DFT results

GW (G0W0@PBE) predicts that ordered Mg<sub>0.5</sub>Zn<sub>0.5</sub>O [P4mm] (+1.5% uniaxial strain along [001]) has a calculated smallest direct gap of 4.578 eV. As measured, Mg0.5Zn0.5O (alloy, P63mc) has a band gap of 4.5 eV (film).
DFT-PBE gives YLuO<sub>3</sub> [P3m1] (-1.5% biaxial strain in the (0001) plane) an out-of-plane strain ε<sub>⊥</sub> for the (0001) orientation of 1.635 %.
MACE-MPA-0 (machine-learned potential) gives Fe<sub>2</sub>RhPd<sub>3</sub>Ni<sub>2</sub> [Pmmm] a K<sub>0</sub> of 179 GPa.
BLYP predicts that OsPSb [Pmn2<sub>1</sub>] has a calculated bandgap of 0.37 eV.
DFT-PBE predicts that Cs2Sn2Cl3Br3 [P-4m2] (+3.6% uniaxial strain along [100]) has an energy relative to the unstrained structure of 5.645 meV/atom and a stress along the uniaxial loading direction (positive for tension) of 1.266 GPa.
DFT-PBE predicts that an ultrathin sheet of TiSe<sub>2</sub> has a workfunction of 5.34 eV.
DFT-PBE gives B2 PdAl (remark: doubtful: the cell isn't fully relaxed) a density of electronic states g(E) within roughly 0.2 eV on either side of the Fermi level of 0.486 states/eV per atom, a Fermi velocity averaged over the Fermi surface of 5.708 10⁵ m/s, a G<sub>VRH</sub> of 49.65 GPa, a VRH Young's modulus of 134.5 GPa, an elastic stiffness coefficient c<sub>11</sub> of 187.5 GPa and an elastic stiffness coefficient c<sub>12</sub> of 137.8 GPa.
DFT-PBEsol predicts that HfTa<sub>2</sub>TiSi<sub>4</sub> [Pmmm] (at 15 GPa) has a density of electronic states g(E) within roughly 0.2 eV on either side of the Fermi level of 0.458 states/eV per atom.
DFT-PBE gives GeTiO<sub>4</sub> [P-42<sub>1</sub>m] (+0.8% biaxial strain in the (001) plane) an out-of-plane strain ε<sub>⊥</sub> for the (001) orientation of -0.521 %.
DFT-PBEsol gives BaCdF4 [R-3m] (remark: doubtful) a hole eff. mass (directional harmonic avg.) of 4.758 mₑ.
GLLB-SC predicts that Al<sub>4</sub>PSbAs<sub>2</sub> [I-4] (+2.4% biaxial strain in the (001) plane, other dimensions held) has a calculated bandgap of 2.00 eV.
PET-OMAD-S (machine-learned potential) predicts that TiWN [Cm] has a minimum optical phonon frequency ω<sub>min</sub> at the Γ point (imaginary modes negative) of 119.4 cm^-1.
PBE+D3(BJ) predicts that BiSbSeTe<sub>2</sub> [R3m] has a lattice constant a of 4.244 Å, a c lattice constant of 29.51 Å, a mass per unit volume of 7.197 g/cm^3, an average nearest-neighbor distance of 3.017 Å, a minimum first-shell distance around Sb of 2.994 Å and a maximum distance from Sb to its first-shell neighbors of 3.010 Å.
DFT-r2SCAN predicts that an ultrathin sheet of Ge<sub>2</sub>Sb<sub>2</sub>S<sub>5</sub> has an in-plane ⟨Y<sub>2D</sub>⟩ of 146.0 N/m.
PET-OMAD-S (machine-learned potential) predicts that Nb2S2SeTe [P3m1] (remark: doubtful: it includes the strain energy of another functional's geometry) has an E<sub>f</sub> of -0.89 eV per atom.
PET-OMat-S+D3(BJ) (machine-learned potential) predicts that InGaAs2 [P3m1] (+1.5% biaxial strain in the (11-20) plane, other dimensions held) has an energy relative to the unstrained structure of 5.083 meV/atom and an avg. in-plane stress (+ = tension) of 1.980 GPa.
rev-vdW-DF2 predicts that PtTe [R-3m] (+0.5% biaxial strain in the (0001) plane) has an out-of-plane strain ε<sub>⊥</sub> for the (0001) orientation of -0.666 %.
PET-OMAD-S (machine-learned potential) predicts that SnSi2 [P3m1] has a volume of 24.4 Å³/atom.
PBE+U predicts that MnPbO<sub>4</sub> [Cmmm] has a maximum site-projected spin moment of 3.305 μ_B.
WC predicts that zinc-blende InP [F-43m] (-1% uniaxial strain along [111]) has a conduction-band effective mass of 0.04 mₑ. In the lab, unstrained InP (F-43m) shows an electron mass of 0.077 m_e (conductivity).
revPBE gives A15 V<sub>3</sub>Pt [Pm-3n] a density of electronic states g(E) within roughly 0.2 eV on either side of the Fermi level of 1.384 states/eV per atom.
CHGNet 0.3.0 (machine-learned potential) gives stannite Cu<sub>2</sub>CdSnSe<sub>4</sub> (+1% biaxial strain in the (001) plane) a volume of 25.4 Å³/atom. In the lab, unstrained Cu2CdSnSe4 (I-42m) shows a volume of 24.26 Å³/atom (diffraction).
PET-OMAD-S (machine-learned potential) predicts that OsSi [P6<sub>3</sub>/mmc] (started as wurtzite) has an energy per atom referenced to the P213 structure of 869.8 meV/atom.
DFT-PBEsol gives MoVC<sub>2</sub> [R-3m] an E<sub>f</sub> of -0.24 eV per atom.